Calculated properties

Compound & Symmetry & Method & Result & measured \\
\hline
SrPt3Ge & Cmcm & r²SCAN & formation energy -0.82 eV/atom & - \\
Rb2PuCl6 & P63mc & r2SCAN+rVV10 & net magnetic moment 0.44 μB/atom & - \\
Ti3Rh2Si3 & Cmcm & r²SCAN & field gradient Vzz (Rh) -1.74 ×10²¹ V/m²; field gradient's asymmetry (Rh) 0.09 & - \\
UZrS4 & C2/m & HSE06 & calculated least direct gap 1.76 eV & - \\
Fr2PdCl5 & P4/mmm & r2SCAN+rVV10 & volume 33.4 Å³/atom & - \\
Ba3Sr3AgZn2 & P-62m & r²SCAN & nearest neighbours (Sr–Zn) 3.28 Å; nearest neighbours (Ba–Ag) 3.52 Å & - \\
W3MoCr4 & P4/mmm & r²SCAN & resistivity times mean free path along worst axis 11.1 ×10⁻¹⁶ Ω m²; spin polarisation of current -18 % & - \\
RhH2F6 & C2/c & r2SCAN+rVV10 & electron mass (at 21° from c) 22 m_e & - \\
NpPS4 & I4_1/acd & r²SCAN & volume 24.2 Å³/atom & volume = 23.61 Å³/atom (296 K, diffraction) \\
C26H22Ag2F14O4S2 & P-1 & HSE06 & calculated band gap 4.30 eV & - \\
Sr2AuGaN & P2_1/m & r²SCAN & density 6.42 g/cm³ & - \\
Sr2Ag2Au4Al & I4/mmm & r²SCAN & reflectance (450 nm) 72 %; reflectance (550 nm) 64 %; reflectance (633 nm) 61 %; reflectance (650 nm) 62 % & - \\